First-principles data

TaNb2Au6 (space group R-3m) (at 6 GPa) was studied in PBEsol+DMFT, where its largest screened d-shell local moment in the paramagnetic phase equals 0.119 Bohr magnetons, its maximum instantaneous local moment of a d shell equals 1.759 Bohr magnetons and its quasiparticle mass renormalization equals 1.079.
Within SevenNet-0 (machine-learned potential), Pd2Ba2SiGe5 (space group Amm2, no. 38) (shear strain of +1.2% between the [010] and [100] directions) (remark: without LO-TO splitting) is found to have a top zone-centre optical mode of 296 cm⁻¹.
Within PBEsol, orthorhombic-II HfO2 (+1.2% biaxial strain parallel to (001)) is found to have a volume per atom of 9.9 Å³/atom. As measured, unstrained HfO2 (P21/c) has a volume of 11.53 Å³/atom (diffraction).
Within r²SCAN+rVV10, Sn2Pb3MgTe6 (space group C2/m, no. 12) is found to have a hole effective mass (harmonic mean over directions) of 0.126 m0.
Sn2HfGeN4 (space group Cm) (+2% uniaxial strain along [010]) was studied in PBEsol, where its wavenumber of the lowest-lying optical phonon at the Brillouin zone centre (negative if imaginary) equals 76.28 cm⁻¹, its average high-frequency dielectric constant equals 9.727 and its long-wavelength refractive index n_∞ averaged over polarisation directions equals 3.119.
RuTaSi (space group Cmcm, no. 63) was studied in MACE-MPA-0 (machine-learned potential), where its formation energy equals -0.55 eV per atom.
Fr3HBrCl (space group C2/m, no. 12) was studied in AM05, where its volume per atom equals 44.7 Å³/atom.
Within r²SCAN, TiGe2O6 (space group P-31m, no. 162) is found to have a static relative permittivity of 34.8.
InGeCrF6 (space group P3) was studied in DD-r²SCANH, where its calculated band-gap energy equals 4.49 eV.
Zn2CuNiPt2Ti2 (space group P-4m2, no. 115) was studied in PBEsol, where its DOS within ~0.2 eV of E_F equals 0.747 states/eV per atom, its shear modulus (VRH average) equals 30.97 GPa, its Hill-averaged Young's modulus equals 88.01 GPa, its second-order elastic constant C11 equals 270.6 GPa, its second-order elastic constant C12 equals 100.4 GPa and its second-order elastic constant C13 equals 183.2 GPa.
Within PET-OMAD-S (machine-learned potential), Ti3B4 (space group Immm, no. 71) is found to have a formation energy of -1.00 eV per atom.
Within PBEsol, GaAuPdCa (space group R3m, no. 160) is found to have an electron-phonon resistivity at 300 K of 15.4 uOhm cm.